DFT results

Ga1 In1 O3 (R3c); HSEsol; calculated smallest direct gap 3.096 eV [experiment: Ga1 In1 O3 (β-Ga2O3 type, C2/m): band gap = 3.3 eV (approximate)]
LaCN2Cl (P21/m), +4.5% biaxial strain in the (001) plane; GGA-PBEsol; cell parameter a 5.547 angstrom; lattice constant b 4.164 angstrom; lattice parameter c 7.207 angstrom; ρ 4.350 g cm⁻³; average nearest-neighbor distance ⟨dNN⟩ 1.847 angstrom; smallest first-neighbour distance of lanthanum 2.520 angstrom [experiment: LaCN2Cl (P21/m): a = 5.33, b = 4.03, c = 7.545 Å (single crystal, 293 K, single-crystal X-ray diffraction, on the paper's own axes)]
B2 CoFe (Pm-3m); EAM (force field); mean atomic volume 11.4 Å³ per atom [experiment: volume = 11.66 Å³/atom (diffraction)]
Ca2 F6 Sr1 (I4/mmm), uniaxial [100] strain of +3%, laterally clamped; GGA-PBEsol; average nearest-neighbor distance ⟨dNN⟩ 2.394 angstrom; smallest first-neighbour distance of calcium 2.370 angstrom; distance from calcium to the furthest atom in its first coordination sphere 2.421 angstrom
Cd6 S7 Zn1 (I-4m2), (110) in-plane biaxial strain of -3%; Stillinger-Weber (force field); strain energy Es 17.27 meV per atom; mean in-plane stress σ∥ (positive = tensile) -4.047 GPa
Co1 Si1 V1 (F-43m); r²SCAN; E_form -0.55 eV/atom
RuIr (P-6m2), -3% biaxial strain in the (0001) plane, other dimensions held; PET-OMat-S (machine-learned potential); strain energy Es 65.30 meV per atom; mean in-plane stress σ∥ (positive = tensile) -27.13 GPa
S4 Se2 Sn3 (P-3m1); PBE+D3(BJ); cell parameter a 3.725 angstrom; lattice parameter c 17.61 angstrom; ρ 5.042 g cm⁻³; average nearest-neighbor distance ⟨dNN⟩ 2.622 angstrom
Bi1 Li2 S4 Sb1 (Pmma), external pressure of 0.5 GPa; r2SCAN+rVV10; mean atomic volume 20.4 Å³ per atom
L12 Pt3Zn (Pm-3m); DFT-LDA; D(E) averaged from about 0.2 eV below to about 0.2 eV above EF 0.820 states/eV per atom; Fermi velocity averaged over the Fermi surface 4.603 10⁵ m/s
Al1 In2 N7 Sc4 (R3m), +1.5% uniaxial strain parallel to [0001]; PET-OMat-S (machine-learned potential); mean atomic volume 11.6 Å³ per atom
Ag1 La1 S1 Te1 (P2_1/c), (010) in-plane biaxial strain of +0.8%; MACE-MPA-0 (machine-learned potential); strain energy Es 0.846 meV per atom; mean in-plane stress σ∥ (positive = tensile) 0.644 GPa